{"compound": "omega-titanium(10-11) surface", "system": "11.4 Å film", "method": "r²SCAN", "work function Φ [eV]": 4.02, "measured": "Ti (P63/mmc): work function 4.33 eV"}
{"compound": "calcium iridium boride CaIr2B2", "space_group": "Fddd, orthorhombic", "system": "(010) surface, 9.2 Å film", "method": "r²SCAN+SOC", "work function Φ [eV]": 4.45}
{"compound": "Ti5VIr6", "space_group": "Immm", "system": "(001) surface, 6.1 Å film", "method": "PBEsol", "work function Φ [eV]": 4.47}
{"compound": "simple cubic polonium(311) surface", "system": "5.0 Å film", "method": "r²SCAN", "work function Φ [eV]": 4.87}
{"compound": "CrIr3", "space_group": "Pm-3m", "system": "(111) surface, 4.4 Å film", "method": "PBEsol", "work function Φ [eV]": 5.36}
{"compound": "manganese aluminum silicide MnAl6Si2", "space_group": "P-62m, hexagonal", "system": "(10-10) surface, 11.8 Å film", "method": "optB86b-vdW", "work function Φ [eV]": 3.88}
{"compound": "Au-Ag compound Au7Ag5", "space_group": "C2/m, monoclinic", "system": "(010) surface, 13.0 Å film", "method": "r²SCAN", "work function Φ [eV]": 4.69}
{"compound": "Au2InSn", "system": "(11-20) film, about 8 Å thick (on the ordered crystal's own axes)", "method": "HSE06", "work function Φ [eV]": 4.30}
{"compound": "Ag-In compound Ag2In", "system": "(101)-oriented film, about 8 Å thick ({610} on the underlying cubic axes), with Au for the outermost In", "method": "WC", "work function Φ [eV]": 4.25}
{"compound": "Pd-In compound Pd2In", "space_group": "Pnma, orthorhombic", "system": "(010) surface, 6.3 Å film", "method": "r²SCAN", "work function Φ [eV]": 4.51}
{"compound": "Ag-Cu compound Ag8Cu", "space_group": "C2/m, monoclinic", "system": "(001) surface, 10.7 Å film", "method": "r²SCAN", "work function Φ [eV]": 4.21}
{"compound": "HfZrTiS6", "system": "Cl substituting for S (next to 2 Hf and 1 Zr) in a sheet, 3.33% Cl", "method": "PBEsol", "work function Φ [eV]": 5.49}
{"compound": "zirconium tin nitride Zr3SnN", "space_group": "Cmcm, orthorhombic", "system": "(100) surface, 6.9 Å film", "method": "r²SCAN", "work function Φ [eV]": 3.30}
{"compound": "NbMoSe2Te2", "space_group": "Cm, monoclinic", "system": "freestanding sheet, 1 layer", "method": "OFR2", "remark": "doubtful", "work function Φ [eV]": 4.94}
{"compound": "Y-Pt-Ag compound YPtAg2", "space_group": "I4/mmm, tetragonal", "system": "(100) surface, 4.0 Å film", "method": "r²SCAN+SOC", "work function Φ [eV]": 3.33}
{"compound": "strontium palladium silver arsenide SrPdAgAs2", "space_group": "P4/nmm, tetragonal", "system": "(100) surface, 6.6 Å film", "method": "vdW-DF", "work function Φ [eV]": 4.03}